When Cd2HgS3 [#44] is calculated with PBEsol, the computed lowest direct band-gap energy E_dir is 0.445 eV.

When ordered Ba0.5Sr0.5GaF5 [#44] is calculated with HSE06, the computed lowest direct band-gap energy E_dir is 7.529 eV.

Experimentally, Se (P3221) has a smallest direct gap of 1.95 eV (at an unstated temperature). We ran HSE06+D3(BJ) on Se [#15] and found that its computed lowest direct band-gap energy E_dir is 1.348 eV.

When CdI2-type MgI2 [#164] is calculated with GW (G₀W₀@LDA), the computed lowest direct band-gap energy E_dir is 5.267 eV.

When CdZn4S3Te2 [Imm2] is calculated with r2SCAN, the computed lowest direct band-gap energy E_dir is 1.249 eV.

When BiGaSeO6 [#149] is calculated with HSE06 (remark: doubtful: two programs disagree under PBEsol), the computed lowest direct band-gap energy E_dir is 3.164 eV.

When Ca3Au2Hg2Sb4 [#164] is calculated with CAM-B3LYP, the computed lowest direct band-gap energy E_dir is 1.421 eV.

We ran mBJ on Al2Si2O7 [#11] and found that its computed lowest direct band-gap energy E_dir is 6.794 eV.

We ran B3LYP on LuNbO4 [#13] (with the lattice vectors of BiNbO4) and found that its computed lowest direct band-gap energy E_dir is 5.478 eV.

We ran r2SCAN on InHgGaF6 [#149] and found that its computed lowest direct band-gap energy E_dir is 1.610 eV.

When ZnAg2SnS4 [#23] is calculated with HSE06, the computed lowest direct band-gap energy E_dir is 2.587 eV.

When C12H12S4 [#12] (at 4.5 gigapascals) is calculated with HSE06+D3, the computed lowest direct band-gap energy E_dir is 3.025 eV.

We ran HSE06+D3(BJ) on C4H8N10O8 [#2] (at 4.5 gigapascals) and found that its computed lowest direct band-gap energy E_dir is 3.730 eV and its direction-averaged hole mass mh (harmonic mean) is 3.233 m_e.

We ran evGW@r2SCAN on K3Mg2F7 [#139] and found that its computed lowest direct band-gap energy E_dir is 12.46 eV and its median photon energy of the optical transitions is 24.18 eV.

We ran PBEsol+D3 on K2CN2 [#139] and found that its computed lowest direct band-gap energy E_dir is 2.401 eV.

We ran r2SCAN on Cd2TaN3 [#12] (uniaxially strained by +2.4% along [100]) and found that its computed lowest direct band-gap energy E_dir is 1.589 eV.